Computed values

Rb2YbCl4 in I4/mmm | hybrid DFT (HSE06) | m_e*: 0.44 m₀
MgTiF6 (magnesium hexafluorotitanate) in R-3 | DFT (LDA) | average volume per atom: 12.6 Å^3/atom
In2GaP2Sb in Cm | PET-OMat-S (machine-learned potential) | enthalpy of formation: -0.19 eV atom⁻¹
Li2HfCl6 in R-3, -1% uniaxial strain along [11-20] | HSE06+D3 | computed minimum direct band gap: 5.705 eV | strain energy per atom: 0.382 meV per atom | σ_uniaxial (tensile > 0): -0.436 GPa
ordered Ga0.8Al0.2P in I-4m2 | DFT (r2SCAN) | hole effective mass (harmonic mean over directions): 0.255 m₀
NaAlAsH in P63mc | CAM-B3LYP | computed minimum direct band gap: 6.069 eV | arithmetic mean of the Voigt and Reuss shear moduli: 26.67 GPa | Young's modulus E in the Hill approximation: 65.27 GPa | single-crystal elastic constant C11: 110.3 GPa | single-crystal elastic constant C12: 29.97 GPa | single-crystal elastic constant C13: 16.59 GPa
Na2PbSb2 in Ibam | DFT (r2SCAN) (remark: without LO-TO splitting) | highest phonon wavenumber at q = 0 (without LO–TO splitting): 194 cm^-1
CrB-type strontium monosilicide | MS-B86bl | average volume per atom: 28.3 Å^3/atom; vs observed: volume = 27.64 Å³/atom (diffraction)
Lu2Zr2S7 in Fd-3m | DFT-PBEsol | average volume per atom: 22.3 Å^3/atom
bcc vanadium, uniaxial strain ε = +1.5% along [111] | AM05 (remark: doubtful: the average over energy may be far from the value at the Fermi level itself, and can even change the other way) | N(E) within ~0.2 eV of E_F: 1.745 states/eV per atom
YPdGa6 in P4/mmm | PBEsol+U+SOC (remark: doubtful) | N(E) within ~0.2 eV of E_F: 0.270 states/eV per atom
Sr3CaSn2O8 in Pm | DFT-PBEsol | hole effective mass (harmonic mean over directions): 2.885 m₀ | arithmetic mean of the Voigt and Reuss shear moduli: 56.13 GPa | Young's modulus E in the Hill approximation: 144.9 GPa | ω_max(Γ) of the simulation cell: 584.6 cm^-1 | E_mix (ref. Ca2SnO4 and Sr2SnO4, both Pbam): 6.106 meV per atom | Poisson's ratio (Hill): 0.291
Li3Cl2At in Imm2, +2.4% biaxial strain in the (001) plane, other dimensions held | DFT-PBEsol | softest optical mode frequency at q = 0 (negative if unstable): 57.25 cm^-1 | ε_∞ (isotropic average): 3.071 | isotropically averaged refractive index n(λ → ∞): 1.752
Ba2CuAgO8 in P1 | DFT-PBEsol (remark: doubtful: it relaxed to a cell whose proportions differ from the given one's by over 8%) | ε(0): 12.6
Ba3Se in R-3m | PET-OMAD-S (machine-learned potential) | average volume per atom: 50.3 Å^3/atom
CaCoMnGe2 in I-4m2 | DFT (r2SCAN) | magnetization M: 0.94 μB/atom
ordered Sn0.25Si0.75Pb in Amm2 | MACE-MPA-0 (machine-learned potential) | Debye temperature from elastic constants: 114.2 K
CTi2 in P-3m1 | DFT (LDA) (remark: doubtful: it includes the strain energy of another functional's geometry) | enthalpy of formation: -0.66 eV atom⁻¹
LaAgMo2O8 (silver lanthanum molybdate) in I-4 | MGGAC (remark: doubtful) | hole effective mass (harmonic mean over directions): 5.919 m₀
TaPdS2 in P-6m2 | hybrid DFT (HSE06) (remark: without LO-TO splitting) | highest phonon wavenumber at q = 0 (without LO–TO splitting): 488 cm^-1
La2Si3 in Imm2 | rSCAN | enthalpy of formation: -0.71 eV atom⁻¹
Lu2PdZnO6 in R-3 | r²SCAN+rVV10 | hole effective mass (harmonic mean over directions): 1.601 m₀
wurtzite gallium phosphide, under an applied pressure of 0.5 GPa | DFT-PBEsol | computed energy band gap: 1.31 eV; vs observed: GaP (P63mc): band gap = 2.19 eV (nanostructure, film, 10 K, photoluminescence excitation)
GaAl2Sb3 in Immm | DFT-PBEsol | N(E) within ~0.2 eV of E_F: 0.356 states/eV per atom